Simulation summary

According to HSE06, trigonal CaCu2Te2 [P-3m1] has a computed direct gap Eg,dir of 2.197 eV.
According to mBJ, monoclinic LuSe2 [C2/m] has a computed direct gap Eg,dir of 2.100 eV.
According to HSEsol, tetragonal K2CaCdSb2 [P-4m2] has a computed direct gap Eg,dir of 1.240 eV.
At the evGW0@PBEsol level, cubic Ba2MgSeO6 [Fm-3m] shows a computed direct gap Eg,dir of 3.380 eV.
According to HSE06, trigonal Al3P2As [P3m1] (+2.25% biaxial strain parallel to (0001), zero out-of-plane strain) has a computed direct gap Eg,dir of 2.993 eV.
According to HSE06, rhombohedral Al5P2AsSb2 [R3m] (fixed Ga5P2AsSb2 cell) has a computed direct gap Eg,dir of 1.236 eV.
At the HISS+SOC level, tetragonal MgHg2ZnTe4 [P-4m2] (fixed CdHg2ZnTe4 cell) shows a computed direct gap Eg,dir of 1.170 eV.
According to rev-vdW-DF2, LaCuSe2 [R-3m] has a computed direct gap Eg,dir of 2.164 eV.
At the r2SCAN0 level, orthorhombic Al5P2As3 [Imm2] shows a computed direct gap Eg,dir of 3.113 eV.
At the r2SCAN+D4 level, rhombohedral In2Al5Sb4As3 [R3m] (at a pressure of 1 GPa) shows a computed direct gap Eg,dir of 0.850 eV.
According to HISS, Ca3Al2Te6 [R3] has a computed direct gap Eg,dir of 1.736 eV.
At the HSE06 level, Ruddlesden-Popper Ba2ZrO4 [I4/mmm] shows a computed direct gap Eg,dir of 4.820 eV.
According to HSE12, SiGe7 [P-4m2] has a computed direct gap Eg,dir of 1.318 eV.
According to HSE06, sphalerite ZnSe (+2.25% strain along [110], no Poisson relaxation) has a computed direct gap Eg,dir of 2.269 eV. When unstrained ZnSe (zincblende, F-43m) is measured, the band gap is 2.67 eV.
At the HSE06 level, orthorhombic In3Ga2P4As [Imm2] shows a computed direct gap Eg,dir of 1.341 eV.
At the LAK level, Ba2ZnTe2F2 [P-4m2] shows a computed direct gap Eg,dir of 2.135 eV.
At the HSE06 level, monoclinic CaSnO3 [C2/m] shows a computed direct gap Eg,dir of 4.010 eV.
According to GW (G₀W₀@r2SCAN), trigonal Al3PSb2 [P3m1] has a computed direct gap Eg,dir of 0.985 eV.
According to HSE06, tetragonal HfO2 [P42/nmc] (+2.4% biaxial strain parallel to (100), zero out-of-plane strain) has a computed direct gap Eg,dir of 6.359 eV, a strain energy Es of 14.35 meV/atom and a mean in-plane stress (negative in compression) of 8.609 GPa. Measurements on unstrained HfO2 (phase not stated) find a smallest direct gap of 5.9 eV.
At the LDA level, Li2PtH6 [Fm-3m] shows a computed direct gap Eg,dir of 4.203 eV.
At the HSE06 level, tetragonal K2CdSiO4 [I-4] shows a computed direct gap Eg,dir of 4.813 eV.
According to GW (G₀W₀@r2SCAN), rhombohedral SrTiN2 [R-3m] (fixed SrHfN2 cell) has a computed direct gap Eg,dir of 1.360 eV. Experimentally, unstrained SrTiN2 (P4/nmm) has a band gap of 1.63 eV (polycrystal, optical absorption edge).
According to DD-RSH-CAM+SOC, Pb2Mg2S3Se [R-3m] has a computed direct gap Eg,dir of 1.333 eV.
According to HSEsol, tetragonal Ba4PBiO [I4mm] (+0.75% shear deformation between [100] and [001]) has a computed direct gap Eg,dir of 1.027 eV, a strain energy Es of 0.102 meV/atom and a tangential stress of 0.128 GPa.
According to HLE16, Mg2ZnHgS4 [P-42m] has a computed direct gap Eg,dir of 2.800 eV.
According to HSE06, orthorhombic YInO3 [Pnma] (at a pressure of 4.5 GPa) has a computed direct gap Eg,dir of 4.500 eV.
According to r2SCAN+D3(BJ), hexagonal Li10N3Br [P-6m2] ((0001) plane strained biaxially by +2%) has a computed direct gap Eg,dir of 2.219 eV.
According to AM05, rhombohedral LaAlO3 [R-3c] (ε_[0001] = +1.6%, uniaxial) has a computed direct gap Eg,dir of 3.803 eV. Experiment gives unstrained LaAlO3 (perovskite, R-3c) a band gap of 5.6 eV.
According to PBE0, SnBi4S7 [P-3m1] (-2.4% uniaxial strain along [11-20]) has a computed direct gap Eg,dir of 1.671 eV.
According to TASK, rhombohedral NaScS2 [R3m] (fixed NaAlS2 cell) has a computed direct gap Eg,dir of 3.151 eV.
According to HSE06, orthorhombic CaCO3 [Imm2] has a computed direct gap Eg,dir of 7.022 eV.
At the HSE06 level, triclinic Cu2InGaTe2Se2 [P1] shows a computed direct gap Eg,dir of 1.110 eV.